Simulation summary

According to LDA, trigonal Ge3Si (P3m1) (remark: without LO-TO splitting) has a highest Γ-point phonon frequency of 400 cm^-1.
According to PET-OMAD-S (machine-learned potential), rhombohedral Al2AsSb (R3m) (+4.5% [1-100]/[0001] shear strain) (remark: without LO-TO splitting) has a highest Γ-point phonon frequency of 350 cm^-1.
According to MACE-MPA-0 (machine-learned potential), monoclinic VTiTa2C4 (P2/m) (remark: without LO-TO splitting) has a highest Γ-point phonon frequency of 725 cm^-1.
At the PBEsol level, rock-salt lanthanum monoselenide (at 3 GPa) (remark: without LO-TO splitting) shows a highest Γ-point phonon frequency of 200 cm^-1.
According to PET-MAD-S 1.6 (machine-learned potential), orthorhombic MoV3Ti4N4 (Pmm2) (remark: without LO-TO splitting) has a highest Γ-point phonon frequency of 732 cm^-1.
According to SevenNet-0 (machine-learned potential), tetragonal SnHfMg2O6 (P4/mmm) (remark: without LO-TO splitting) has a highest Γ-point phonon frequency of 840 cm^-1.
At the AM05 level, rhombohedral Sn2ZrAg2Sr (R3m) (remark: without LO-TO splitting) shows a highest Γ-point phonon frequency of 189 cm^-1.
According to MACE-MPA-0 (machine-learned potential), tetragonal NaYO2 (sodium yttrium oxide) (I41/amd) (remark: without LO-TO splitting) has a highest Γ-point phonon frequency of 394 cm^-1.
At the r2SCAN level, rock-salt HfC (Fm-3m) (+2% biaxial strain in the (001) plane) (remark: without LO-TO splitting) shows a highest Γ-point phonon frequency of 448 cm^-1.
According to GFN1-xTB (tight binding), orthorhombic Al4PAs3 (Pmm2) (remark: without LO-TO splitting) has a highest Γ-point phonon frequency of 404 cm^-1.
At the PET-OMat-S (machine-learned potential) level, β-GaCo (remark: without LO-TO splitting) shows a highest Γ-point phonon frequency of 227 cm^-1.
According to PBE, trigonal Au3CsO2 (P-3m1) (remark: doubtful; without LO-TO splitting) has a highest Γ-point phonon frequency of 528 cm^-1.
When unstrained SnO2 (rutile, P42/mnm) is measured, the highest zone-centre phonon is 782 cm⁻¹ (single crystal, B2g, Raman active). According to LDA, rutile tin(IV) oxide ((001)-plane biaxial strain: +1%) (remark: without LO-TO splitting) has a highest Γ-point phonon frequency of 738 cm^-1.
At the MACE-MPA-0 (machine-learned potential) level, hexagonal GaInLi2O4 (P-6m2) (remark: without LO-TO splitting) shows a highest Γ-point phonon frequency of 852 cm^-1.
When HgTe (zinc blende, F-43m) is measured, the highest zone-centre phonon is 116 cm⁻¹ (film, 1.5 K, resonant Raman scattering). According to MACE-MPA-0+D3(BJ) (machine-learned potential), HgTe (F-43m) (+2.4% uniaxial strain along [001], other dimensions held) (remark: without LO-TO splitting) has a highest Γ-point phonon frequency of 102 cm^-1.
When Ge (P63/mmc) is measured, the highest zone-centre phonon is 299 cm⁻¹ (4-layer polytype, powder, Raman). At the PBEsol level, hexagonal-diamond Ge (P63/mmc) (remark: without LO-TO splitting) shows a highest Γ-point phonon frequency of 289 cm^-1.
At the PBE level, orthorhombic Sn2GeSiO8 (Cmm2) (+3% biaxial (010) strain at constant perpendicular cell length) (remark: without LO-TO splitting) shows a highest Γ-point phonon frequency of 738 cm^-1.
Measurements on unstrained BAs (zinc blende, F-43m) find a highest zone-centre phonon of 698 cm⁻¹ (single crystal, 294 K, Raman spectroscopy). At the GFN1-xTB (tight binding) level, cubic BAs (F-43m) (-1.6% biaxial strain in the (001) plane) (remark: without LO-TO splitting) shows a highest Γ-point phonon frequency of 724 cm^-1.
Experimentally, unstrained InS (Pnnm) has a highest zone-centre phonon of 317.6 cm⁻¹ (single crystal, 300 K, Raman scattering). According to PET-OMat-S+D3(BJ) (machine-learned potential), InS (C2/m) (on the lattice of InSe) (remark: without LO-TO splitting) has a highest Γ-point phonon frequency of 264 cm^-1.
At the r2SCAN level, tetragonal SnSrLi2S4 (I-42m) (at 1 GPa) (remark: without LO-TO splitting) shows a highest Γ-point phonon frequency of 375 cm^-1.
According to r2SCAN, In4P2AsSb (R3m) (remark: without LO-TO splitting) has a highest Γ-point phonon frequency of 319 cm^-1.
At the PET-OMAD-S+D3(BJ) (machine-learned potential) level, Cd3Bi2S2Cl8 (C2/m) (remark: without LO-TO splitting) shows a highest Γ-point phonon frequency of 355 cm^-1.
When unstrained SiC (3C (zinc blende), F-43m) is measured, the highest zone-centre phonon is 797.5 cm⁻¹ (292 K, FTIR reflectance). According to GFN1-xTB (tight binding), rhombohedral SiC (carborundum) (R-3m) ([11-20] axis strained uniaxially by -0.8%) (remark: without LO-TO splitting) has a highest Γ-point phonon frequency of 838 cm^-1.
According to MACE-MPA-0 (machine-learned potential), orthorhombic HgPt3O6 (Cmmm) (remark: without LO-TO splitting) has a highest Γ-point phonon frequency of 590 cm^-1.